First-principles data

B2 CuY; PBEsol; calculated energy gap 0.00 eV [measured: band gap = 0 eV (B2 (CsCl type), a metal, no gap)]
D023 HfAl3 (space group I4/mmm), (100) surface, 9.8 Å film; PBE; calculated energy gap 0.00 eV [measured: bulk HfAl3 (I4/mmm): band gap = 0 eV (metallic, no gap)]
AlGaInSb₃ (space group P3m1), (112̄0) surface, thickness t = 8.9 Å; PBEsol; calculated energy gap 0.67 eV
GdLi (space group Pm3̄m), (110) surface, thickness t = 5.2 Å; PBE; calculated energy gap 0.00 eV
SSn (space group Pnma), (010) surface, thickness t = 8.1 Å; HSE06; calculated energy gap 1.69 eV [measured: bulk SSn (orthorhombic (GeS-type, Pnma)): band gap = 1.16 eV (single crystal, 20 K, x-polarised optical absorption)]
Ba₃I₄O₂Sr (space group Cm); HSE06@PBE; calculated energy gap 4.36 eV
C₂MoSi (space group P3m1), (112̄0) surface, thickness t = 7.8 Å; r2SCAN; calculated energy gap 0.00 eV
WP2 (space group Cmc21); PBEsol; calculated energy gap 0.00 eV [measured: band gap = 0 eV (a metal, no gap)]
orthorhombic MgN₂Si (space group Pna2₁), (100) surface, thickness t = 5.3 Å; PBE0@PBE; calculated energy gap 4.23 eV [measured: bulk MgN2Si (Pna21): band gap = 5.6 eV (X-ray emission and absorption)]
wolframite-type O₄ScTa (space group P2/c); LDA; calculated energy gap 4.02 eV
Al₂As₃Ga₃Sb₂ (space group I4̄m2), (100) surface, thickness t = 6.3 Å; LDA; calculated energy gap 0.00 eV
ScGaN2 (space group P3m1), (11-20) surface, 10.2 Å film; HSE06; calculated energy gap 2.90 eV
CSeTa₂ (space group Imm2), (010) surface, thickness t = 9.7 Å; PBEsol; calculated energy gap 0.00 eV
AlN₃ScY (space group P3m1), (112̄0) surface, thickness t = 6.3 Å; LDA; calculated energy gap 1.30 eV
rhombohedral perovskite AlBiO₃, (112̄0) surface, thickness t = 10.7 Å; HSE06@PBE; calculated energy gap 3.30 eV
CaO₆Pb₂Sr (space group I4̄2m); HSE06@PBE; calculated energy gap 0.87 eV